| Compound | Symmetry | System | Functional | Remark | Maximum local spin moment [Bohr magnetons] | experiment |
|---|---|---|---|---|---|---|
| Si12ON15 | P1, No. 1 | - | PBE+D3 | - | 0.732 | - |
| FeCoMn2 | F-43m | (110) surface, 4.0 Å film | LDA (VWN) | - | 3.612 | - |
| ZrTi3VN5 | I4mm, No. 107 | - | HSE03 | - | 1.409 | - |
| Li4Mn3FeAs4O16 | Pm, No. 6 | - | WC | not the ground state | 4.389 | - |
| CaPbMo2O8 | I-4 | neutral Cu interstitial, 24-atom cell | r2SCAN | doubtful | 0.355 | - |
| (11-20)-oriented CuCrS2 surface | R3m, No. 160 | t_film = 5.2 Å | r2SCAN | - | 3.270 | - |
| HfZrS4 | P-3m1 | Nb substituting for Zr, 1 in 9 | PBE+D3(BJ) | - | 0.263 | - |
| NiPO3 | C2/m, No. 12 | - | PBE+U | not the ground state | 1.718 | - |
| EuTe | Fm-3m | (001) surface, 15.9 Å film | PBEsol | - | 6.629 | - |
| Cu2InGaO4 | P-3m1 | Hg substituting for Ga, 1 in 4 | PBE | - | 0.087 | - |
| (100)-oriented Mn2GaSi surface | Pmn2_1, No. 31 | t_film = 3.8 Å | PBE | - | 2.751 | - |
| α-MnSO4 | - | - | PBE | - | 4.544 | ordered moment 4.8 μB (for Mn, at 4.2 K, by neutron diffraction, on a polycrystal) |
| ordered Ge0.5Si2.5N4 | Pm, No. 6 | v_N^× defect (site 1 of 8), 28-atom host supercell | PBE | - | 0.097 | - |
| Gd2O2Se | I4/mmm | - | PBEsol | - | 6.776 | - |
| MgZn2O3 | P3m1, No. 156 | N_O defect (site 3 of 6), 16.7% N doping | PBE | doubtful | 0.593 | - |
| ZrSiO4 | I4_1/amd, No. 141 | Cl_O defect, 1/24 substitution | PBE | - | 0.253 | - |
| K2Te | Fm-3m, No. 225 | Sb_Te defect, 1/8 substitution | PBE | - | 0.253 | - |
| Mn2Co4TlGa | R-3m, No. 166 | - | PBE | - | 2.800 | - |
| W2MoReSe8 | - | free-standing 2D crystal | PBEsol | - | 0.403 | - |
| Sr4AlTaO8 | C2/m | N substituting for O (next to 1 Ta), 6.25% N | PBE | doubtful | 0.546 | - |
| Hf5Co4Ni | P4/mmm, No. 123 | - | RPBE | doubtful | 0.851 | - |
| KFeSe2 | C2/c, No. 15 | - | PBEsol | - | 2.692 | ordered moment 3 μB (for Fe, moment perpendicular to chain) |
| YCrO3 | Pnma | - | PBEsol | not the ground state | 2.319 | ordered moment 3 μB (orthorhombic perovskite, for Cr, neutron diffraction) |
| CrNbSe4 | Pmn2_1, No. 31 | free-standing 2D crystal, 2-layer | HSE06 | - | 3.065 | - |
| MnO | R-3m, No. 166 | - | PBE+U | - | 4.601 | ordered moment 4.45 μB (AF rB1 (rhombohedrally distorted B1), for Mn) |
| α-TiCl3 | R-3 | sheet, 2 layers | r2SCAN | - | 0.880 | - |
| CsGaS2-mC16 | - | v_Cs^× defect, 32-atom host supercell | r2SCAN | - | 0.066 | - |
| 2H-BaMnO3 | P63/mmc | - | r2SCAN | not the ground state | 2.800 | ordered moment 1.31 μB (for Mn, 1.7 K, neutron powder diffraction) |
| H2FeO2 | - | free-standing 2D crystal | PBEsol | doubtful: the moment doesn't fit the electron count, so bands are partly filled on this k-mesh | 3.610 | - |
| LiCuBr2 | Pmn2_1, No. 31 | Cd_Cu defect, 12.5% Cd doping | PBE | - | 0.192 | - |
| Al2B3N5 | R3m, No. 160 | Ge_Al defect (site 2 of 2), 1/8 substitution | HSE06+D3(BJ) | doubtful: the pseudopotential, basis or grid may have caused an error | 0.021 | - |
| (111)-oriented L12 PtNi3 surface | - | t_film = 6.3 Å | r2SCAN | - | 1.053 | - |